Simulation summary

## GaTaO4 (gallium orthotantalate) (Pnc2, #30)
HISS results
calculated energy gap: 6.0 eV
expt.: GaTaO4 (P2/c): band gap = 4.61 eV (powder, diffuse reflectance)

## CaCdNb4O12 (C2/m)
HSE06 results
calculated energy gap: 4.8 eV

## PtGeTe (Pca21, #29), (010) surface, 12.6 Å film
HSE06 results
calculated energy gap: 0.3 eV

## CuSn4 (P4/nbm, #125)
optB86b-vdW results
calculated energy gap: 0.0 eV

## Mg2AuAg, (110)-cut slab, about 9 Å thick
HSEsol results
calculated energy gap: 0.0 eV

## Ti2NAs (R3m), (11-20) surface, 7.8 Å film
r²SCAN+D3(BJ) results
calculated energy gap: 0.0 eV

## Pd2NiTe4 (C2/m, #12), (110) surface, 7.6 Å film
BLYP results
calculated energy gap: 0.0 eV

## CoCu4Al5 (C2/m, #12)
HISS results
calculated energy gap: 0.0 eV